Ir4Ni2AlIn5 in I4/mmm was studied in DFT (PBEsol), where its theoretical band gap equals 0.00 eV.
TaPt2Cu in I4/mmm, no. 139 was studied in DFT (PBEsol), where its theoretical band gap equals 0.00 eV.
CrAlH6 in R-3, no. 148 was studied in HSE06 hybrid DFT, where its theoretical band gap equals 2.75 eV.
Within r2SCANh, Ca7MgSi4 in P-43m is found to have a theoretical band gap of 1.23 eV.
Within HISS, NaSeO4 in P-1 is found to have a theoretical band gap of 6.97 eV.
KSnFI2 in P21/m, no. 11 (ε_biax = -3% in the (001) plane) was studied in rVV10, where its theoretical band gap equals 2.49 eV.
GeSi7 in P-4m2, no. 115 (ε_biax = +3% in the (001) plane) was studied in r2SCAN meta-GGA, where its theoretical band gap equals 0.22 eV.
NaK3S2 in P-4m2, no. 115 was studied in DFT (PBEsol), where its theoretical band gap equals 2.23 eV.
Within BLYP, CdSnZn2Te4 in C2/m (+3% biaxial strain in the (010) plane, other dimensions held) is found to have a theoretical band gap of 0.00 eV.
Within r2SCAN meta-GGA, RbMgSbI6 in P312, no. 149 (pressure: 8 GPa) is found to have a theoretical band gap of 2.37 eV.
Pt3Hg2 in P-3m1 was studied in LAK, where its theoretical band gap equals 0.00 eV.
CaMgAsCl in R-3m, no. 166 (pressure: 1.5 GPa) was studied in DD-r2SCANH, where its theoretical band gap equals 3.41 eV.
MgV2O6 in C2/m, no. 12 was studied in DD-r2SCANH (remark: doubtful: this method may have relaxed the cell to another structure than the given one), where its theoretical band gap equals 5.28 eV.
Experiment gives MgSc2Se4 (Fd-3m) an optical gap of 2.3 eV (a weak edge, below a stronger one near 2.8 eV, at 295 K, from a Tauc plot of absorption, on a powder). Within WC, MgSc2Se4 in I-42m (on the lattice of MgAl2Se4) is found to have a theoretical band gap of 1.84 eV.
Cs2AgTlCl4F2 in I4/mmm, no. 139 was studied in r2SCANh, where its theoretical band gap equals 1.37 eV.
TaMoCuPt in Pmmm was studied in DFT (PBEsol), where its theoretical band gap equals 0.00 eV.
Within HSE06 hybrid DFT, VPd7 in I4/mmm, no. 139 is found to have a theoretical band gap of 0.00 eV.
Within DFT (PBEsol), RhCuAl6 in Fm-3m, no. 225 is found to have a theoretical band gap of 0.00 eV.
Within evGW@r2SCAN, SiBr4 in I-42m, no. 121 (pressure: 4 GPa) is found to have a theoretical band gap of 6.89 eV.
Hg3TeS2 in C2 (on the lattice of Cd3TeS2) was studied in r2SCAN meta-GGA, where its theoretical band gap equals 1.04 eV.
Within HISS, VTa in Cmmm, no. 65 is found to have a theoretical band gap of 0.00 eV.
Rb2WO2F4 in C2/m, no. 12 was studied in HSE06 hybrid DFT, where its theoretical band gap equals 4.26 eV.
Measurements on unstrained CdO (Fm-3m) find a band gap of 0.8 eV. CdO in Fm-3m (-1.5% biaxial strain in the (110) plane) was studied in HSE06 hybrid DFT, where its theoretical band gap equals 0.87 eV.
Within DSH+SOC, AcLuTe3 in Cmcm, no. 63 is found to have a theoretical band gap of 0.65 eV.